Computed values

Task: estimate the PBE+D3(BJ) result for monoclinic NbWSn2S8 (space group Cm).
Answer: mean interlayer distance 5.751 Å

Task: estimate the DFT-PBEsol result for Zn_Al in rhombohedral AlCu (space group R-3m) (site fraction 1/16).
Answer: cell parameter a 2.734 Å, cell length c 12.19 Å, average distance from the dopant site to its 12 nearest neighbors 2.651 Å and ΔV_atom/V_atom -0.300 %

Task: estimate the DFT-PBEsol result for rhombohedral In4GaP2As3 (space group R3m).
Answer: frequency of the lowest Γ-point optical mode (negative values denote imaginary frequencies) 32.93 1/cm

Task: estimate the DFT-PBE result for a 2D sheet of 3R-WS2 (space group R3m) (number of layers: 1).
Answer: valence band maximum below the vacuum level 5.57 eV
In experiments on WS2 (R3m), the ionisation energy is 5.74 eV (film, 1 layer).

Q: What does BLYP give for trigonal ordered Cd0.875Zn0.125Se (space group P3m1)?
A: The calculated largest eigenvalue gap in the neighborhood of the Fermi level is 0.798 eV and the calculated energy gap between occupied and unoccupied states is 0.798 eV.

Task: estimate the DFT-PBEsol result for the (11-20) surface of AgCuAl3 (space group P3m1) (6.3 Å film).
Answer: average nearest-neighbour interatomic distance 2.541 Å, vertical distance between the film's topmost and bottommost nuclei 4.641 Å and shortest interatomic distance 2.473 Å

Task: estimate the DFT-PBEsol result for cubic Si7C (space group P-43m).
Answer: density ρ 2.523 g/cc, average nearest-neighbour interatomic distance 2.120 Å, cell parameter a 5.159 Å, average distance from C to its 4 nearest neighbors 1.999 Å and average distance from Si to its 4 nearest neighbors 2.276 Å

Q: What does DFT-r2SCAN give for monoclinic Tl3NSe2S (space group Cm)?
A: The directionally averaged hole effective mass (harmonic mean) is 1.256 m_0.